* VPt₂, (001) film, with a thickness of about 13 Å: rev-vdW-DF2 work function 5.51 eV
* ThCoSi₃ (100) (I4mm, No. 107), 12.4 Å thin film: DFT-PBEsol work function 3.99 eV
* ScZrGa₂Ge₂ (010) (Amm2, No. 38), 7.7 Å thin film: DFT (LDA) work function 4.09 eV
* C54 titanium digermanide (100) (Fddd, No. 70), 6.3 Å thin film: DFT-PBEsol work function 4.08 eV
* Cr₃Te₂Se (112̄0) (P6̄m2, No. 187), 3.8 Å thin film: DFT-PBEsol work function 4.26 eV
* hexagonal close-packed sodium (0001), 9.3 Å thin film: r2SCAN+D3(BJ) work function 2.96 eV; vs experiment: Na (Im-3m): work function 2.7 eV (polycrystal, preferred literature value)
* TiSnS₄ (P2/m, No. 10), sheet, 1L: DFT-PBEsol (remark: doubtful) work function 6.34 eV
* TaNbP₂ (010) (Imm2, No. 44), 8.4 Å thin film: DFT-PBE work function 4.72 eV
* ZrTiSi2, (010) film, about 14 Å thick (on the ordered crystal's own axes), with Ta for the outermost Zr: DFT-r2SCAN work function 3.47 eV
* C (carbon) (R3̄m, No. 166), sheet, 5-layer: DFT-r2SCAN work function 4.35 eV; vs experiment: C (single-layer graphene, P63/mmc): work function 4.57 eV (monolayer)
* Al (aluminum) (Fm3̄m, No. 225), (001) surface, 4.0 Å thin film: DFT-PBEsol (remark: doubtful: the result may have an error that comes from the set-up or the analysis) work function 4.36 eV; vs experiment: work function 4.41 eV (fcc, (001) face)
* IrCu (110) (P4/mmm, No. 123), 11.3 Å thin film: DFT-PBE work function 5.22 eV
* TiMo, (010) film, ~9 Å slab cut parallel to {110} of the cubic parent structure, with Ta occupying the outermost Ti sites: DFT-r2SCAN work function 4.88 eV
* WSeTe, Sb_W defect in a sheet, sublattice concentration 1/12: vdW-DF-cx (remark: doubtful) work function 5.03 eV
* θ-Al₂Cu (100) (I4/mcm, No. 140), 15.2 Å thin film: DFT-r2SCAN work function 4.46 eV
* AgPb (110) (Pm3̄m, No. 221), 10.3 Å thin film: revPBE work function 3.96 eV
* Ti3Co2NiSi3 (Amm2), (110) surface, 3.5 Å film: DFT-r2SCAN work function 3.90 eV
* hexagonal iron germanide (101̄0), 14.3 Å thin film: DFT-PBE work function 4.39 eV
* VO₂ (vanadium dioxide) (Pnma, No. 62), (010) surface, 5.7 Å thin film: DFT-PBEsol work function 4.77 eV; vs experiment: VO2 (P21/c): work function 4.81 eV
* Au₃CuSn₄ (101̄0) (P3̄m1, No. 164), 7.4 Å thin film: DFT-PBEsol work function 4.29 eV
* hcp cobalt (0001) (P6₃/mmc, No. 194), 10.1 Å thin film: DFT-PBE work function 4.95 eV; vs experiment: work function 5.1 eV (hcp, (0001) face, 300 K, photoemission)
* AlAs (aluminum arsenide), (001) film, approx. thickness 8 Å, In instead of the outermost Al: DFT (LDA) work function 4.50 eV
* CaAgP (P-62m), (10-10) surface, 6.0 Å film: PBE+D3(BJ) (remark: doubtful) work function 2.80 eV
* MoGeSi (010) (Cmmm, No. 65), 16.2 Å thin film: DFT-PBE work function 4.32 eV
* CoNiSi4 (Pmmn), (100) surface, 7.5 Å film: DFT-PBEsol work function 5.06 eV
* CoNi₃ (0001) (P6₃/mmc, No. 194), 4.0 Å thin film: DFT (LDA) work function 5.31 eV
* α-zirconium (0001) (P6₃/mmc, No. 194), 5.2 Å thin film: DFT-PBEsol work function 4.14 eV; vs experiment: Zr (P63/mmc): work function 4.12 eV (thermionic emission)
* V3B4 (Immm), (100) surface, 4.4 Å film: DFT-PBEsol work function 4.77 eV
* Cu2Sb-type MnAlGe (P4/nmm), (100) surface, 5.8 Å film: DFT-PBE work function 4.55 eV
* V₂SbTeS (010) (P2₁/m, No. 11), 8.3 Å thin film: DFT-PBEsol work function 4.55 eV
* FeYAsS (100) (P4/nmm, No. 129), 4.4 Å thin film: DFT-PBE work function 5.02 eV
* HfTi₄N₅ (001) (Immm, No. 71), 22.7 Å thin film: DFT (LDA) work function 3.39 eV